DFT results

compound; space group; method; remark; result; observed
Y2Cu2Al; Immm; r²SCAN; -; volume per atom 20.0 Å3/atom; -
orthorhombic IrRu3Ti4; Pmmm; r²SCAN; -; enthalpy of formation -0.86 eV per atom; -
trigonal Ga2Pd2ScLa; P-3m1; r²SCAN; -; "distance between the nearest palladium and gallium atoms 2.57 Å; distance between the nearest scandium and gallium atoms 2.92 Å; distance between the nearest lanthanum and palladium atoms 3.33 Å"; -
tetragonal AlPd6La; P4/mmm; r²SCAN; -; "⟨V_Bader⟩(La) 18.0 Å^3; ⟨V_Bader⟩(Pd) 17.8 Å^3; ⟨V_Bader⟩(Al) 7.7 Å^3"; -
tetragonal Ni4La2Ge3Sb; P4mm; r²SCAN; -; "average Bader charge of La 1.54 e; average Bader charge of Ni -0.31 e; average Bader charge of Ge -0.44 e; average Bader charge of Sb -0.51 e"; -
La3GeC; Pmc21; r²SCAN; -; "partial DOS of La 5d states at EF per eV and La atom 0.91; partial DOS of La 4f states at EF per eV and La atom 0.079; partial DOS of Ge 4s states at EF per eV and Ge atom 0.015; partial DOS of Ge 4p states at EF per eV and Ge atom 0.14; partial DOS of C 2p states at EF per eV and C atom 0.13"; -
monoclinic C12H9CoO4; C2/c; r²SCAN+rVV10; -; density ρ 1.95 g/cc; -
monoclinic manganese disulfide; P2_1/c; HSE06; -; calculated VBM–CBM gap 1.66 eV; MnS2 (Pa-3): band gap 2.0 eV (approximate value quoted from Zhou et al.)
monoclinic Sc4SbSe2S; P2/m; r²SCAN; -; "stiffness coefficient c11 142 GPa; stiffness coefficient c12 46.9 GPa; stiffness coefficient c13 59.9 GPa; stiffness coefficient c22 144 GPa; stiffness coefficient c23 61.1 GPa; stiffness coefficient c33 138 GPa"; -
CaMoN3; C2/m; r²SCAN; -; "Mo quadrupolar coupling magnitude 7.01 MHz; highest Mo NQR frequency 1.98 MHz"; -
tetragonal Al4Ni12C; P4/mmm; r²SCAN; -; "partial DOS of Ni 3d states at EF per eV and Ni atom 0.70; partial DOS of Al 3p states at EF per eV and Al atom 0.16; partial DOS of C 2p states at EF per eV and C atom 0.45"; -
La3Cu2Sn4; C2/m; r²SCAN; -; "Drude plasma energy ħΩ_p 2.64 eV; rms electron group velocity at EF 4.50 ×10⁵ m/s; electrical resistivity times electron MFP 33.1 ×10⁻¹⁶ Ω m²; plasma frequency along the direction where it is lowest 2.14 eV; maximum plasma frequency 2.94 eV; figure of merit ρλ along the optimal transport axis 26.9 ×10⁻¹⁶ Ω m²"; -
SrLa2Ge6; P6/mmm; r²SCAN; -; "volume-specific absorption cross-section σ_abs/V of a small sphere in H₂O (400–700 nm) 17 μm²/μm³; volume-specific absorption cross-section σ_abs/V of a small sphere in H₂O (700–1350 nm) 5.7 μm²/μm³"; -
monoclinic C14H9BrOS; P2_1; r²SCAN+rVV10; -; "electron effective mass for density of states calculations 2.7 m0; conduction band effective density of states Nc at 300 K 1.1e+20 per cm³; energy separation to the next conduction band 0.00 eV; effective hole mass 10 m0; m*_DOS,h 13 m0; effective density of states for holes at T = 300 K 1.1e+21 per cm³"; -
Li3Rh2IrO6; C2/m; r²SCAN; -; enthalpy of formation -1.35 eV per atom; -
monoclinic Zn4Pt3Ni2; C2/m; r²SCAN; -; maximum ρλ over the transport axes 15.9 ×10⁻¹⁶ Ω m²; -
monoclinic Zn4Cu2Pt3; C2/m; r²SCAN; -; "main component Vzz of the EFG tensor at Cu 4.42 ×10²¹ V/m²; ηQ(Cu) 0.03; Cu quadrupolar coupling magnitude 23.5 MHz; highest Cu NQR frequency 11.8 MHz"; -
tetragonal Al2CuPd9; P4/mmm; r²SCAN; -; mean imaginary part of the interband dielectric function from 800 to 2500 nm 47; -
rhombohedral InAuPtBa; R3m; r²SCAN; -; "ħω_p (intraband, unscreened) 5.02 eV; lowest principal unscreened plasma frequency 2.60 eV; position of the lowest plasmon resonance 9.47 eV; plasmonic FOM (−Re ε/Im ε) at 633 nm 0.81; solar absorptivity of the opaque material 40 %; visible light transmission (VLT) through a 10 nm film 49 %"; -
monoclinic MnCsSe2; C2/c; r²SCAN; With all its spins parallel, the crystal lies 87 meV per spin above this order in r2SCAN+rVV10, which is far less than in the model. So its spins don't follow the model, and none of these values can be relied on; "MFA critical temperature Tc 759 K; paramagnetic Curie temperature θp -881 K; energy width of the spin-wave spectrum 96 meV; maximum spin-wave velocity 45 km s⁻¹"; -
CoRuAl2; P4/mmm; r²SCAN; -; "distance between the nearest cobalt and aluminum atoms 2.50 Å; distance between the nearest ruthenium and aluminum atoms 2.55 Å"; -
triclinic C19H15N3O2; P-1; r²SCAN+rVV10; -; "average Bader charge of C 0.28 e; average Bader charge of H 0.06 e; average Bader charge of O -1.16 e; average Bader charge of N -1.27 e"; -
triclinic C8H8Br2CdN2S2; P-1; r²SCAN+rVV10; -; "distance between the nearest hydrogen and carbon atoms 1.08 Å; distance between the nearest nitrogen and carbon atoms 1.31 Å; dNN(C–C) 1.37 Å; distance between the nearest carbon and sulfur atoms 1.70 Å; distance between the nearest nitrogen and cadmium atoms 2.36 Å; distance between the nearest hydrogen and bromine atoms 2.69 Å"; -
tetragonal AlCu2Ni5; I4/mmm; r²SCAN; -; "distance between the nearest nickel and aluminum atoms 2.47 Å; dNN(Ni–Ni) 2.47 Å; distance between the nearest nickel and copper atoms 2.49 Å"; -
cubic RhRuCr4; F-43m; r²SCAN; -; enthalpy of formation 0.17 eV per atom; -
monoclinic RhTiSi; P2_1/m; r²SCAN; -; "reflectance at 450 nm 53 %; reflectance at 550 nm 57 %; reflectance at 633 nm 57 %; reflectance at 650 nm 57 %"; -
tetragonal CdMgK2Sb2; P-4m2; r²SCAN+rVV10; -; "E_hull 0.0 meV/atom; cohesive energy per atom 2.40 eV per atom; density ρ 4.06 g/cc; DFT+SOC formation energy -0.633 eV per atom"; -
orthorhombic potassium metagallate; Pbca; HSE06; -; "calculated direct band gap 4.98 eV; calculated band gap with SOC 4.98 eV"; -
orthorhombic La2GeSi2; Cmcm; r²SCAN; -; K0 73 GPa; -
trigonal SnPt3Sc2; P-3m1; r²SCAN; -; calculated band gap with SOC 0.00 eV; -
triclinic NbZnLaBaO6; P1; r²SCAN; -; CBM effective mass 2.80 m0; -
tetragonal AlNi3Y2Ge4; P-4m2; r²SCAN; -; "average Bader charge of Y 1.72 e; average Bader charge of Ni -0.58 e; average Bader charge of Al 1.73 e; average Bader charge of Ge -0.86 e"; -